SrBaAsBr in R3m, No. 160; DFT (PBEsol); calculated min. direct gap 1.442 eV
TaMoAs2 in Imm2, -2% biaxial strain in the (100) plane; DFT (r2SCAN); electron-phonon coupling strength λ 0.317; average distance an electron travels between collisions at room temperature 7.937 nm
ordered Sn0.75Ge0.25S0.5Se1.5 in P3m1, No. 156, uniaxially strained by -2.4% along [1-100]; r2SCAN+D3(BJ) (remark: without LO-TO splitting); highest-frequency Γ mode without LO–TO splitting 339 cm^-1
AlCu2Ni in P4/mmm, No. 123; DFT (LDA); ΔE_f -0.31 eV atom⁻¹
FrK4Br5 in Immm; hybrid DFT (HSE06); volume per atom 40.5 Å^3/atom
ordered SrS0.25Se0.75 in Pmmm, No. 47; DFT (LDA); calculated band gap E_g 2.09 eV
Y3SbTe2 in P-3m1, No. 164, same cell size and shape as In3SbTe2; DFT (r2SCAN); resistivity ρ at 300 K 34.5 μΩ cm
Ga7PAs6 in I-4m2; hybrid DFT (HSE06); calculated band gap E_g 1.45 eV
GeS in P2_1/m, No. 11; HSE06+D3(BJ); volume per atom 23.1 Å^3/atom; vs measured: GeS (Pnma): volume = 20.48 Å³/atom (diffraction)
VNa3S2Se2 in Fmm2, No. 42; r2SCAN+rVV10; volume per atom 22.8 Å^3/atom
MgSc2Pd3 in P4/mmm; DFT (PBEsol); softest optical mode frequency at q = 0 (negative if unstable) 84.31 cm^-1; phonon-limited in-plane resistivity ρ_ab at room temperature 12.24 μΩ cm; ρ_c (phonon-limited, 300 K) 10.02 μΩ cm; electron-phonon coupling strength λ 0.285; average distance an electron travels between collisions at room temperature 9.004 nm
Al8NiTi2 in P4/mmm, No. 123; optPBE-vdW; density of states within about 0.4 eV of the Fermi energy 0.495 states/eV per atom
Al2ZrSr2BaO9 in P-3m1, No. 164; HSEsol; calculated band gap E_g 0.00 eV
chalcopyrite AlCuSe2; hybrid DFT (HSE06); calculated band gap E_g 2.28 eV; vs measured: band gap = 2.6 eV
Ta3MoGeP3 in Amm2; DFT (PBEsol); bulk modulus B_0 206 GPa
Zr2Ge in I4/mcm, No. 140; DFT (PBEsol); volume per atom 19.4 Å^3/atom